First-principles data

r2SCAN+D3(BJ) predicts that Pd<sub>2</sub>S<sub>3</sub> in No. 166 (external pressure of 4.5 GPa) has a mean atomic volume of 16.2 Å³/atom.

r2SCAN meta-GGA predicts that Pb<sub>4</sub>HgSe<sub>5</sub> in No. 139 has a mean atomic volume of 28.6 Å³/atom.

DFT-LDA predicts that TiPdSi<sub>2</sub> in No. 123 has a mean atomic volume of 13.6 Å³/atom.

HISS predicts that Sc<sub>4</sub>GeSe<sub>3</sub> in No. 65 has a mean atomic volume of 20.4 Å³/atom.

SevenNet-l3i5 (machine-learned potential) predicts that ZrPt<sub>6</sub>Ag in No. 38 has a mean atomic volume of 16.4 Å³/atom.

MS-B86bl predicts that AlB2-type USi<sub>2</sub> has a mean atomic volume of 17.4 Å³/atom. Measurements on it find a volume of 20.08 Å³/atom (diffraction).

r2SCAN meta-GGA gives MgTiO3 in P4mm a mean atomic volume of 12.4 Å³/atom. As measured, MgTiO3 (R-3) has a volume of 10.25 Å³/atom (diffraction).

DFT-LDA predicts that CaAgAs in No. 189 has a mean atomic volume of 19.9 Å³/atom. Experimentally, it has a volume of 21.32 Å³/atom (diffraction).